{"formula": "ScNbO₄", "sg": "I4₁/a", "xc": "DFT (PBEsol)", "volume [Å³/atom]": 10.8}
{"formula": "In₂Sn", "sg": "C2/m", "xc": "r2SCAN meta-GGA", "volume [Å³/atom]": 26.8}
{"formula": "InAlGaSe₃", "sg": "Cm", "xc": "HSE06+D3", "volume [Å³/atom]": 26.8}
{"formula": "VRh₃", "sg": "P6₃/mmc", "xc": "DFT (PBEsol)", "volume [Å³/atom]": 13.2, "lab value": "VRh3 (Pm-3m): volume 13.55 Å³/atom (diffraction)"}
{"formula": "ReOF2", "sg": "C2/m", "xc": "rVV10", "volume [Å³/atom]": 14.2}
{"formula": "Zn4Sn3SiP8", "sg": "C2", "xc": "r2SCAN meta-GGA", "volume [Å³/atom]": 21.6}
{"formula": "NbWPtAl₃", "sg": "R3m", "xc": "HSE06 hybrid DFT", "volume [Å³/atom]": 15.0}
{"formula": "Cd₄ZnHgS₆", "sg": "Cm", "xc": "vdW-DF3-opt2", "volume [Å³/atom]": 24.5}
{"formula": "Lu₂Rh₅B₄", "sg": "Fmmm", "xc": "PET-OMAD-S (machine-learned potential)", "volume [Å³/atom]": 13.0}
{"formula": "Fr₄RbBr₅", "sg": "Immm", "xc": "DFT (PBEsol)", "volume [Å³/atom]": 47.6}
{"formula": "Cr6AlGe", "sg": "Pm-3", "xc": "SevenNet-0 (machine-learned potential)", "volume [Å³/atom]": 12.2}
{"formula": "Pt₂AuAg₈", "sg": "C2/m", "xc": "PET-OMat-S (machine-learned potential)", "volume [Å³/atom]": 17.3}